DFT results

According to r²SCAN, Cu2CdGeTe2Se2(31-1) surface [C2, monoclinic] (remark: may be polar) has an E_surf of 0.42 J m⁻².

According to r²SCAN, NiHg4 intermetallic [Im-3m, cubic] has a net magnetic moment μ of 0.00 μB per atom.

According to r²SCAN, the (011) surface plane of hafnium gallium silicide Hf2GaSi [P21/m, monoclinic] has an E_surf of 2.01 J m⁻².

According to r²SCAN, FeInSn intermetallic [Fddd, orthorhombic] has a net magnetic moment μ of 0.79 μB per atom.

According to r²SCAN, LaAc3 [P63/mmc] has a formation energy of 0.01 eV/atom.

At the HSE06 level, LaMnSbO6 [P312, trigonal] shows a computed bandgap energy of 4.34 eV.

According to a Pourbaix diagram (r²SCAN, with tabulated energies of ions and oxides), the strontium magnesium tantalum oxide Sr3MgTa2O9 [P-3m1, trigonal] (pH: 7) has a Pourbaix decomposition energy at pH 7 and 1.23 V of 0.19 eV/atom, a fraction of atoms, not counting oxygen and hydrogen, that pass into solution or the gas phase at pH 7 and a potential of 1.23 V of 58 % and a volume ratio of oxygen-containing solid products to the parent phase at pH 7 and 1.23 V of 0.5.

According to AFQMC on cohesion (with the RPA's size correction), wurtzite-derived Zn2PN3 has an auxiliary-field QMC cohesive energy E_coh of 4.02 eV/atom and a correlation fraction of the cohesive energy (E_coh^corr/E_coh) of 51 %.

At the r²SCAN level, YCu3Ti4O12 [Im-3] shows a mass density of 5.43 g cm⁻³, an energy relative to competing phases of 32 meV/atom, a crystal binding energy relative to isolated atoms of 6.09 eV/atom and a density of states at the Fermi level of 0.27 per eV per atom.

At the r²SCAN level, the nickel tin telluride Ni6SnTe2 [I4mm, tetragonal] shows a rigidity modulus of 51 GPa and an elastic modulus (E) of 134 GPa.

At the r²SCAN level, Ta4NbGeB2 [I4/mcm, tetragonal] shows a mass density of 13.32 g cm⁻³, an energy relative to competing phases of 2 meV/atom, a crystal binding energy relative to isolated atoms of 7.48 eV/atom and a density of states at the Fermi level of 0.29 per eV per atom.

According to r²SCAN with spin-orbit coupling, self-consistent, Fe3Ni12Zn [P4/mmm] has a MAE per unit volume K in r2SCAN with self-consistent spin-orbit coupling of -0.26 MJ/m³ and a MAE per magnetic atom (r2SCAN, self-consistent) of -0.019 meV.

According to r²SCAN, ZrMn6GaSn5 intermetallic [P-6m2, hexagonal] has a mean atomic volume of 18.1 Å3/atom.

According to r²SCAN+rVV10, the rubidium tungsten sulfide Rb2WS4 [Pnma, orthorhombic] has a B0 of 19 GPa.

Measurements on Cs2Na2B10O17 (C2/c) find a volume of 12.22 Å³/atom (diffraction). According to r²SCAN+rVV10, Cs2Na2B10O17 [C2/c, monoclinic] has a mean atomic volume of 11.9 Å3/atom.

At the r²SCAN level, thortveitite-type Ca2As2O7 [C2/m] shows a formation energy of -2.27 eV/atom.

According to r²SCAN+rVV10, the actinium nitride AcN [P63mc, hexagonal] has a rigidity modulus of 17 GPa and an elastic modulus (E) of 47 GPa.

According to r²SCAN, the (001) surface plane of vanadium manganese silicide V2MnSi6 [C222, orthorhombic] has an E_surf of 1.84 J m⁻².

According to r²SCAN+DMFT at 600 K with a fixed double counting, paramagnetic, MnPd6Bi intermetallic [P4/mmm, tetragonal] has a DMFT-calculated electronic gap of the paramagnet of 0.0 eV, a maximum instantaneous local moment along a single axis (DMFT) of 4.28 μB and a largest PM-state long-lived site magnetic moment along one axis calculated with DMFT of 4.21 μB.

According to r²SCAN, the (101) surface of TiCoPt [Cmcm] has an E_surf of 2.14 J m⁻².

At the the RPA on the volume (on r²SCAN's orbitals) level, ThRuSi2 [P21/m] shows a volume in the random-phase approximation of 18.46 Å3/atom.

At the G0W0 with spin-orbit coupling level, Ge4Te3S [Pc] shows a computed bandgap energy of 0.87 eV.

According to r²SCAN+U, MgFe3O5 [Cmcm] has a stabilisation energy of the lowest-energy order found (collinear or non-collinear) with respect to the candidate's own magnetic order of 0.0 meV per magnetic atom, an energy gain of noncollinear order at fixed geometry of 0.0 meV per magnetic atom, a noncollinear stabilization energy relative to the most stable collinear configuration of 0.0 meV per magnetic atom, an energy gain of noncoplanar order over the lowest coplanar or collinear state of 0.0 meV per magnetic atom, a stabilization energy of the lowest collinear or noncollinear state relative to the ferromagnet of 94 meV per magnetic atom and a magnetisation with non-collinear order allowed of 0.00 T.

At the r²SCAN level, Cu2SiSeS2(011) surface [Imm2, orthorhombic] (remark: may be polar) shows an E_surf of 0.42 J m⁻².

According to optB86b-vdW, Nd2BC [C2/m] has a formation energy of -0.34 eV/atom.

At the r²SCAN level, HfMnAl intermetallic [Amm2, orthorhombic] shows a largest local moment of 3.19 μB, a magnetisation μ0M of 0.24 T and an absolute spin polarisation at the Fermi level of 2 %.

According to r²SCAN, the strontium nickel hydride Sr3Ni2H9 [I4/mmm, tetragonal] has a rigidity modulus of 44 GPa and an elastic modulus (E) of 108 GPa.

At the r²SCAN+rVV10 level, the nickel gallium germanide Ni2GaGe [P21, monoclinic] shows a B0 of 166 GPa.

According to r²SCAN, the (101) surface of Fe3Co7 [C2/m] has an E_surf of 2.53 J m⁻².

At the r²SCAN level, the copper zinc gallium telluride CuZn2GaTe4 [I-4, tetragonal] shows a mass density of 5.75 g cm⁻³, an energy relative to competing phases of 6 meV/atom and a crystal binding energy relative to isolated atoms of 2.79 eV/atom.

At the r²SCAN level, the calcium iridium silicide CaIr3Si2 [Imma, orthorhombic] shows a rigidity modulus of 101 GPa and an elastic modulus (E) of 259 GPa.

At the r²SCAN level, Sr2Fe(CN)2 [Ibam] shows a mass density of 4.71 g cm⁻³, an energy relative to competing phases of 9 meV/atom and a crystal binding energy relative to isolated atoms of 5.33 eV/atom.